Computed values

Calculations on TiMo2 intermetallic in P-3m1 with revTPSS yield a volume per atom of 15.5 Å^3/atom. With r²SCAN, we obtain for Mn2Si in P63/mmc a volume per atom of 12.6 Å^3/atom. With r²SCAN, we obtain for Ga10GeMgN24Na4 in Cmc2_1 a volume per atom of 12.0 Å^3/atom. Calculations on MgIn2O4 in P4122 with r²SCAN yield a volume per atom of 12.5 Å^3/atom. With HSE06, we obtain for calcium magnesium arsenide (Ca2MgAs2) in Cmc2_1 a volume per atom of 25.4 Å^3/atom. With r²SCAN, we obtain for Cu21OTe16 in Pm a volume per atom of 20.5 Å^3/atom. Calculations on LiMgPt intermetallic in Cmcm with PBEsol yield a volume per atom of 15.1 Å^3/atom. With r²SCAN, we obtain for Sc2NiCu intermetallic in Fm-3m a volume per atom of 16.2 Å^3/atom. Calculations on B2Ba3FLiNb2O11 in Amm2 with PBEsol yield a volume per atom of 13.4 Å^3/atom. Calculations on TiNb2Te6 in C2/m with vdW-DF-cx yield a volume per atom of 25.6 Å^3/atom. Calculations on zinc palladium indium telluride (ZnPdIn2Te4) in I-42m with r²SCAN yield a volume per atom of 31.9 Å^3/atom. Calculations on MgNiO2 in P4/mmm with r2SCANh yield a volume per atom of 9.1 Å^3/atom. With PBEsol, we obtain for Cs2RbH3 in P-3m1 a volume per atom of 24.7 Å^3/atom. With r²SCAN, we obtain for cesium chromium telluride (Cs2Cr2Te3) in P-1 a volume per atom of 41.0 Å^3/atom. Calculations on KNa3InGa3BiSb15 in Pm with r2SCAN+rVV10 yield a volume per atom of 31.4 Å^3/atom. Measurements on NaVO3 (Cc) find a volume of 13.74 Å³/atom (diffraction). Calculations on sodium vanadium trioxide in Amm2 with r2SCAN+U yield a volume per atom of 11.2 Å^3/atom. Calculations on gadolinium manganese nickel antimonide (GdMnNi2Sb2) in I-42d with r²SCAN yield a volume per atom of 19.7 Å^3/atom. With r²SCAN, we obtain for YMgAgPo3 in R3m a volume per atom of 35.3 Å^3/atom. With r²SCAN, we obtain for YAg3In2 intermetallic in P-3m1 a volume per atom of 21.2 Å^3/atom. Calculations on Mo2TcC in R-3m with r²SCAN yield a volume per atom of 13.0 Å^3/atom. Experiment gives TmH2 (Fm-3m) a volume of 10.99 Å³/atom (diffraction). Calculations on TmH2 in Fm-3m with PBEsol yield a volume per atom of 10.6 Å^3/atom. Calculations on LiNb2Zn intermetallic in P4/nmm with PBEsol yield a volume per atom of 16.6 Å^3/atom. With r²SCAN, we obtain for Al2CaS6Si in Cccm a volume per atom of 23.1 Å^3/atom. Calculations on AuPt2Sb4YZr2 in Cc with HSEsol yield a volume per atom of 21.3 Å^3/atom.